Simulation summary

According to DFT (PBEsol), Cd₂MgSeTe₂ (space group Cm) (+3% uniaxial strain parallel to [010]) has a cell volume per atom of 31.9 Å3/atom. Experimentally, AgCl (Fm-3m) has a volume of 21.33 Å³/atom (diffraction). At the DFT (PBEsol) level, B3 silver(I) chloride shows a cell volume per atom of 25.5 Å3/atom. Experimentally, InLiSn (F-43m) has a volume of 24.80 Å³/atom (diffraction). At the PET-MAD-S 1.6 (machine-learned potential) level, half-Heusler InLiSn (space group F4̄3m) shows a cell volume per atom of 24.9 Å3/atom. At the PBE+D3(BJ) level, InAlN2 (space group P3m1) shows a cell volume per atom of 13.0 Å3/atom. According to SevenNet-l3i5 (machine-learned potential), Mg₂N₂Sr (space group P4mm) (-0.5% uniaxial strain parallel to [100]) has a cell volume per atom of 16.8 Å3/atom. According to r2SCAN meta-GGA, Na4MnN2S (space group P4/mmm) (at 1.5 GPa) has a cell volume per atom of 14.7 Å3/atom. According to PET-OMAD-S (machine-learned potential), CdSnSbCl (space group Amm2) has a cell volume per atom of 25.4 Å3/atom. At the SCAN level, GaIn₃P₄ (space group P4̄3m) shows a cell volume per atom of 24.2 Å3/atom.